According to DFT-r2SCAN, Y4Ru3Ag [P4/mmm, #123] has a states at the Fermi level of 0.47 per eV per atom.
At the DFT-r2SCAN level, Rh2VAl [I4/mmm, #139] shows a mean Bader charge (Rh) of -1.53 e, a mean Bader charge (V) of 1.20 e and a mean Bader charge (Al) of 1.86 e.
At the DFT-r2SCAN level, Sr4GaAl [P4/mmm, #123] shows a plasma frequency of 3.22 eV, a rms Fermi velocity of 5.82 ×10⁵ m/s, a resistivity times mean free path of 29.9 ×10⁻¹⁶ Ω m², a lowest plasma frequency of 1.66 eV, a highest plasma frequency of 3.77 eV and a resistivity times mean free path along best axis of 22.7 ×10⁻¹⁶ Ω m².
At the DFT-r2SCAN level, La2Rh4GeP3 [P-4m2] shows an electrons per atom (filled shells, Ge 4s) of 1.3, a band centre from the Fermi level (filled shells, Ge 4s) of -9.22 eV, an electrons per atom (filled shells, Ge 4p) of 2.6, a band centre from the Fermi level (filled shells, Ge 4p) of -3.71 eV, an electrons per atom (filled shells, P 3p) of 3.5 and a band centre from the Fermi level (filled shells, P 3p) of -4.47 eV.
According to DFT-r2SCAN, Mg2PdGa3 [P63/mmc, #194] has an absorption of a small sphere in water (400 to 700 nm) of 11 μm²/μm³ and an absorption of a small sphere in water (700 to 1350 nm) of 3.0 μm²/μm³.
According to r2SCAN+rVV10, C18H12 [P21/c] has a volume of 9.5 Å³/atom. When it is measured, the volume is 10.26 Å³/atom (295 K, diffraction).
At the r2SCAN+U level, Sr2Ti2O5 [C2/m, #12] shows a density of 4.76 g/cm³.
At the DFT-r2SCAN level, TlAgO(SeO4) [C2/c, #15] shows a mean electron effective mass of 0.37 m_e.